Simulation summary

SnHfSr2O6 in P4/m, ε_biax = +2% in the (001) plane, all other strains zero by LDA -> calculated bandgap 3.11 eV
ordered In0.25Ga0.5Al0.25Sb in Cm by PBE -> calculated bandgap 0.22 eV
ordered MoS1.5Se0.5, two-dimensional crystal, +1.5% uniaxial strain along the shortest lattice vector, other dimensions fixed by HSE06@PBE -> calculated bandgap 1.99 eV
ordered In0.25Al0.75P in R3m, (10-10) in-plane biaxial strain of +1.5% by GW (G₀W₀@PBE) -> calculated bandgap 1.76 eV
SrO2 (strontium peroxide) in Cmmm, at 4 gigapascals by GW (G₀W₀@PBE) -> calculated bandgap 4.83 eV
ZrTaP2 in P3m1, at 6 gigapascals by LAK -> calculated bandgap 0.00 eV
CuPt-ordered In0.5Ga0.5P in R3m, (0001) in-plane biaxial strain of +1% by HSE06@PBE -> calculated bandgap 1.14 eV; vs experiment: unstrained In0.5Ga0.5P (CuPt-ordered, R3m): band gap = 1.85 eV (298 K, ordered alloy, smallest gap observed)
ScCdRbN2 in P-4m2 by GW (G₀W₀@PBE) -> calculated bandgap 0.88 eV
ordered TiGa0.25Al0.75 in Pmmm, (010) in-plane biaxial strain of +1.5% by r²SCAN -> calculated bandgap 0.00 eV
Sn2CSi5 in Cmm2, uniaxial strain ε = -3% along [100] by AM05 -> calculated bandgap 0.00 eV
Al2Sc3YN6 in C2, (001) in-plane biaxial strain of -1% by HSEsol (remark: doubtful: the step to a band edge, which was taken from another method's bands, may not hold here) -> calculated bandgap 1.54 eV
Al2Te3 (aluminum telluride) in R3, +4.5% shear, axes [1-100] and [0001] by HSE06@PBE -> calculated bandgap 1.30 eV; vs experiment: unstrained Al2Te3 (phase not stated): band gap = 2.4 eV
ordered CdS0.2Se0.4Te0.4 in R3m by HSE06 -> calculated bandgap 0.89 eV
ordered Zn0.5Mg0.5S0.5Se0.5 in P3m1, at 1.5 gigapascals by rSCAN -> calculated bandgap 2.67 eV
ordered Si0.5Ge0.5 in P3m1, +1.5% shear, axes [1-100] and [0001] by rSCAN (remark: doubtful: the k-points may have missed a band edge, or a crossing of bands) -> calculated bandgap 0.53 eV; vs experiment: Si0.5Ge0.5 (alloy, amorphous): optical gap = 1.43 eV (film, hydrogenated a-Si,Ge:H, about 50 at.% Ge, magnetron sputtered, Tauc plot)
BaCaF2Cl2 in R-3m, at 1 GPa by PBE -> calculated bandgap 3.23 eV
Al2NP in P3m1, +2.4% uniaxial strain along [1-100] by PW91 -> calculated bandgap 0.00 eV
MoTiBa2O6 in Fm-3m by LDA -> calculated bandgap 0.00 eV
FePt in Pm-3m by LDA (remark: not the ground state) -> calculated bandgap 0.00 eV; vs experiment: FePt (P4/mmm): band gap = 0 eV (metallic, no gap)
sinoite (disilicon dinitride oxide) by mBJ -> calculated bandgap 6.78 eV
Sc2LaS4I in P4/mmm, using the LaSc2S4Br cell parameters by HSE06 -> calculated bandgap 1.50 eV
ScZnInO4 in R3m by mBJ -> calculated bandgap 3.43 eV
Sn2SiC in R3m by r²SCAN -> calculated bandgap 0.00 eV
ordered Ca3Si0.5Ge0.5O in Imm2, uniaxial strain ε = +1.6% along [100] by PBE (remark: doubtful: the gap is so narrow that the bands may be crossed or inverted) -> calculated bandgap 0.12 eV; vs experiment: unstrained Ca3Si0.5Ge0.5O (alloy, Pnma): band gap = 0.84 eV (diffuse reflectance)